DFT results

hcp Ag (P63/mmc, No. 194) by r2SCAN+rVV10 => volume 17 A^3/atom [expt.: volume = 17.81 Å³/atom (diffraction)]
Fe16SnSi15O48 (P1, No. 1) by r2SCAN+U => volume 11 A^3/atom
YMgSiO4F (C2/c, No. 15) by r²SCAN => volume 11 A^3/atom
Tl4S3 (Pnma, No. 62) by r²SCAN => volume 30 A^3/atom [expt.: Tl4S3 (P21/c): volume = 27.92 Å³/atom (diffraction)]
TlBi6FeGe4Te18 (P-3m1, No. 164) by r2SCAN+rVV10 => volume 35 A^3/atom
Pb2AlPaO6 (R3, No. 146) by r²SCAN => volume 14 A^3/atom
IrSb (P63/mmc) by r²SCAN => volume 20 A^3/atom
LiInTe (P4/nmm, No. 129) by r2SCAN+rVV10 => volume 27 A^3/atom
Sr3AlHO4 (I4/mcm, No. 140) by r²SCAN => volume 14 A^3/atom
Au7In8Se16I (Pmm2) by HSEsol => volume 29 A^3/atom
Tl2Mg12Cd4InAlSe18 (Pm, No. 6) by SCAN => volume 27 A^3/atom
WMo3N4 (Cmc21, No. 36) by r²SCAN => volume 10 A^3/atom